| Crystal | Symmetry | System | Functional | Result | measured |
|---|---|---|---|---|---|
| Ba3H5I | Cmcm, no. 63 | - | r2SCAN | magnetic moment 0.0 μB per atom | - |
| Zr3Ta2N4 | P63/mmc, no. 194 | - | r2SCAN | shear modulus 135 GPa; Young's modulus 348 GPa | - |
| cubic strontium stannate | - | - | r2SCAN | volume 13 Å³ per atom | SrSnO3 (Pnma): volume 13.13 Å³/atom (diffraction) |
| MgPt3Cu2 | Cmmm, no. 65 | V(Mg)[0] | r2SCAN | change of the net moment by a vacancy 0.00 μB | - |
| Hf2GeTe2 | R-3m, no. 166 | - | r2SCAN+D4 | formation energy -0.9 eV per atom | - |
| LuBi3O6 | R-3, no. 148 | - | HSE06 | calculated least direct gap 3.58 eV; calculated band gap with spin-orbit coupling 3.17 eV | - |
| platinum dibismuthide (PtBi2) | I4/mmm, no. 139 | - | r2SCAN+rVV10 | magnetic moment 0.0 μB per atom | - |
| Al3Si33BC36 | Cm | - | r2SCAN | magnetic moment 0.0 μB per atom | - |